Simulation summary

Ge5SiSn4 (space group Imm2) | DFT (LDA) | atomic volume: 25.9 Å3/atom
AlGaS3 (space group R-3c) | MACE-MPA-0 (machine-learned potential) (remark: without LO-TO splitting) | highest optical phonon frequency at Γ: 384 cm-1
B2Fe2Y (space group I4/mmm), (100) biaxial strain, ε∥ = -4.5%, ε⊥ = 0 | DFT (PBE) | net magnetization: 0.29 μB/atom
CoFe2Mn2Ni3 (space group P4mm), at 10 GPa | MEAM (force field) | atomic volume: 11.0 Å3/atom
rhombohedral LiNbO3 (space group R3c), (11-20) biaxial strain, ε∥ = +2.4%, ε⊥ = 0 | DFT (PBE) | total energy per atom referenced to zero strain: 8.724 meV per atom | ⟨σ∥⟩ (tension positive): 5.211 GPa
C2GeSn2 (space group R3m) | TPSS | density of electronic states g(E) within roughly 0.2 eV on either side of the Fermi level: 0.254 states/eV per atom
KLaO6Ti2 (space group Amm2), lattice fixed to that of KLaZr2O6 | WC | directionally averaged hole effective mass (harmonic mean): 1.394 m_e
Hf4TiGeSi2O16 (space group P-4m2) | DFT (LDA) | directionally averaged hole effective mass (harmonic mean): 3.443 m_e
Ge5Pb4Sn (space group I-4) | DFT (LDA) (remark: doubtful: it includes the strain energy of another functional's geometry) | enthalpy of formation: 0.22 eV/atom
TaNb3N4 (space group P-6m2), +0.75% uniaxial strain along [0001] | DFT (PBEsol) | total energy per atom referenced to zero strain: 1.309 meV per atom | axial stress under uniaxial loading (tensile positive): 5.658 GPa
ScFeCl6, sheet, +1% biaxial strain in its plane | DFT (PBE) | net magnetization: 0.62 μB/atom
FeNi6Pt (space group Cmcm) | DFT (PBEsol) | density of electronic states g(E) within roughly 0.4 eV on either side of the Fermi level: 1.169 states/eV per atom | electron spin polarization in an energy window around EF: -52.15 % | maximum local spin moment: 2.860 μB
MoO6W, freestanding sheet | RPBE (remark: doubtful) | vacuum work function: 7.68 eV
H4SnZr (space group R-3m) | MACE-MPA-0 (machine-learned potential) (remark: without LO-TO splitting) | highest optical phonon frequency at Γ: 1334 cm-1
MoSi2 (space group Fm-3m) | revPBE | atomic volume: 17.0 Å3/atom; vs experimental value: MoSi2 (I4/mmm): volume 13.42 Å³/atom (diffraction)
HfN4Nb2Ta (space group Pmm2), (001) biaxial strain, ε = -1% | PET-OMat-S (machine-learned potential) | total energy per atom referenced to zero strain: 4.330 meV per atom | ⟨σ∥⟩ (tension positive): -6.351 GPa
Ga6N8ScY (space group C2/m) | HSEsol | theoretical smallest valence-to-conduction band gap at the same k-point: 1.151 eV
Fe4CoPt3 (space group I4/mmm), +2.4% biaxial strain in the (001) plane | PET-OMat-S (machine-learned potential) | atomic volume: 13.6 Å3/atom
Fe2O6PbTi (space group R3) | hybrid DFT (HSE06) | theoretical smallest valence-to-conduction band gap at the same k-point: 2.666 eV | maximum local spin moment: 4.123 μB
K2NbO6Ta (space group P4mm), (001) biaxial strain, ε = +2% | SevenNet-l3i5 (machine-learned potential) | atomic volume: 13.6 Å3/atom
N2SiZn (space group R3m) | PET-OMAD-S (machine-learned potential) | atomic volume: 10.5 Å3/atom
Hf3N5Zr2 (space group R-3m), -3% uniaxial strain parallel to [010] | DFT (LDA) | density of electronic states g(E) within roughly 0.2 eV on either side of the Fermi level: 0.287 states/eV per atom | total energy per atom referenced to zero strain: 13.19 meV per atom | axial stress under uniaxial loading (tensile positive): -12.31 GPa
Mo4S3Te5 (space group Cm), -2.25% strain along [100], no Poisson relaxation | HSE06@PBE (remark: doubtful) | theoretical smallest valence-to-conduction band gap at the same k-point: 0.751 eV
BiNa6P (space group R-3m), (0001) biaxial strain, ε = +3.6% | PW91 | total energy per atom referenced to zero strain: 10.50 meV per atom | ⟨σ∥⟩ (tension positive): 1.684 GPa